DFT results

trigonal CuAlTe₂ (copper aluminum telluride) [No. 156], pressure: 2 GPa | DFT (LDA) (remark: without LO-TO splitting) | highest phonon wavenumber at q = 0 (without LO–TO splitting) 381 1/cm
hexagonal intermetallic Be₅Sc [No. 191], ε_biax = -1% in the (0001) plane | DFT (LDA) | volume per atom 9.8 Å^3/atom
GeBiSb3Te7 [P3m1], +1.5% biaxial strain in the (0001) plane | PBE0@PBE (remark: doubtful: the step to a band edge, which was taken from another method's bands, may not hold here) | computed minimum direct band gap 0.988 eV
Th3Al2 [P4/mbm], -1.5% biaxial strain in the (001) plane | DFT-PBEsol (remark: without LO-TO splitting) | highest phonon wavenumber at q = 0 (without LO–TO splitting) 330 1/cm
orthorhombic Ta₂NbN₃ (tantalum niobium nitride) [No. 26], ε_biax = +1% in the (100) plane | PET-OMat-S (machine-learned potential) | strain energy Es 4.412 meV/atom | mean biaxial stress (tension positive) 6.034 GPa
monoclinic GaAlO₃ [No. 12], ε_biax = -3% in the (001) plane | PBE0@PBE | computed energy band gap 6.15 eV; vs observed: GaAlO3 (alloy, R-3c): band gap = 6.45 eV (film, XPS energy-loss onset)
HfWCN [R3m] | PET-OMat-S (machine-learned potential) | formation energy per atom -0.71 eV atom⁻¹
trigonal Ga₂PAs [No. 156] | DFT-PBE | lattice constant a 3.965 angstrom | unit-cell parameter c 13.07 angstrom | mass per unit volume 4.579 g/cc | average nearest-neighbor distance 2.419 angstrom
trigonal InGa₂Sb₃ (indium gallium antimonide) [No. 156] | PET-MAD-S 1.6+D3(BJ) (machine-learned potential) | elastic constant C44 20.79 GPa | VRH Poisson's ratio 0.270 | Vickers hardness HV from an empirical formula 3.934 GPa | aggregate compressional wave velocity VP 3.827 km/s | transverse sound velocity vt of the polycrystalline aggregate 2.149 km/s | θD^el 228.2 K
hexagonal MoSiC₂ [No. 186], ε_biax = +2% in the (0001) plane | DFT-PBE (remark: without LO-TO splitting) | highest phonon wavenumber at q = 0 (without LO–TO splitting) 721 1/cm
hexagonal W₂CGe [No. 194] | DFT-PBEsol (remark: without LO-TO splitting) | highest phonon wavenumber at q = 0 (without LO–TO splitting) 645 1/cm
rhombohedral ZrSiC₂ [No. 160], in the unit cell of TiSiC₂ | DFT-PBEsol | computed minimum direct band gap 0.936 eV